[PET-OMat-S+D3(BJ) (machine-learned potential)] ScInAl2N4 [R-3m], at 10 GPa: average lattice thermal conductivity at 300 K = 18.76 W/(m K), lattice thermal conductivity perpendicular to the c axis at 300 K = 21.17 W/(m K), κL,c(300 K) = 13.96 W/(m K), isotopically pure lattice thermal conductivity κ_pure at 300 K, averaged over x, y and z = 18.78 W/(m K)
[PET-OMAD-S+D3(BJ) (machine-learned potential)] Sb2S2Te [R-3m], (0001) plane strained biaxially by +0.75%: V/N = 25 A^3/atom
[PET-OMat-S (machine-learned potential)] CaLaPd2Sb2 [P-3m1]: elastic modulus C44 = 24.02 GPa, VRH Poisson's ratio = 0.332, aggregate compressional wave velocity VP = 3.686 km s⁻¹, polycrystalline shear wave velocity = 1.848 km s⁻¹, Debye temperature (elastic) = 210.3 K
[MACE-MPA-0 (machine-learned potential)] RuCu3Al4 [Cmmm]: formation energy per atom = -0.4 eV per atom
[BEEF-vdW] Sr3PdAs4 [Immm]: formation energy per atom = -0.9 eV per atom
[WC] BeCdSi2As4 [I-4], ε_[001] = -0.75%, uniaxial: V/N = 21 A^3/atom
[GGA-PBEsol] In3AlP3Sb [Pmm2]: lowest zone-center optical phonon frequency (negative if imaginary) = 58.97 cm-1
[r2SCAN meta-GGA] CdHfN2 [I-42d]: computed bandgap energy = 1.8 eV
[MS-B86bl] barium pernitride [I4/mmm], at the lattice parameters of SrN2: density of states N(E) averaged over approximately EF ± 0.2 eV = 0.494 states/eV per atom, ⟨vF⟩ = 6.094 10⁵ m/s
[HSE06 hybrid DFT] Al2Co [P4/mmm]: V/N = 14 A^3/atom
[GGA-PBEsol] ScMoC2 [P63/mmc]: V/N = 11 A^3/atom
[PET-OMat-S (machine-learned potential)] YLaAl4 [F-43m], at the lattice parameters of YScAl4: lowest zone-center optical phonon frequency (negative if imaginary) = 145.9 cm-1
[HSE06 hybrid DFT] niobium iron antimonide [F-43m], (001) plane strained biaxially by -3%: computed bandgap energy = 1.1 eV; vs measured: unstrained NbFeSb (F-43m): band gap 0.51 eV (at an unstated temperature, from high-temperature transport measurements)
[GGA-PBEsol] Zr2N2Se [P63/mmc], (0001) plane strained biaxially by -0.5%: computed bandgap energy = 0.3 eV
[GGA-PBEsol] CdSnBr6 [R-3]: elastic modulus C13 = 17.98 GPa, elastic modulus C33 = 48.85 GPa, elastic modulus C44 = 14.37 GPa, VRH Poisson's ratio = 0.276, aggregate compressional wave velocity VP = 2.758 km s⁻¹, polycrystalline shear wave velocity = 1.534 km s⁻¹
[CAM-B3LYP] B2NAs [P-4m2], ε_[001] = +1.6%, uniaxial: computed direct band gap = 3.898 eV
[HSE06 hybrid DFT] AgCaScF6 [P3]: me* = 0.70 m₀
[DFT-LDA] RbNa2TeH [P4/mmm]: V/N = 25 A^3/atom
[LAK] BaAuInGa2 [Imm2], at the lattice parameters of BaZnInGa2: density of states N(E) averaged over approximately EF ± 0.2 eV = 0.364 states/eV per atom
[r2SCAN meta-GGA] AlB3N4 [P-43m], -1.5% uniaxial strain along [111]: V/N = 7 A^3/atom
[PET-OMAD-S (machine-learned potential)] ScAl2Si2 [P-3m1] (remark: without LO-TO splitting): maximum zone-center phonon frequency (no LO-TO splitting) = 396 cm-1
[GFN1-xTB (tight binding)] ordered PbSe0.5Te0.5 [Pmm2], ε_[010] = +2.4%, uniaxial (remark: without LO-TO splitting): maximum zone-center phonon frequency (no LO-TO splitting) = 139 cm-1
[r2SCAN+D3(BJ)+SOC] Mg3Zn3S2Te2Se2 [Cm]: V/N = 25 A^3/atom
[r2SCAN meta-GGA] CrIr3 [Pm-3m], +3% uniaxial strain along [111], other dimensions held: ⟨dNN⟩ = 2.691 Å, shortest Cr–neighbor distance in the first coordination shell = 2.691 Å, largest Cr–ligand distance in the first coordination shell = 2.745 Å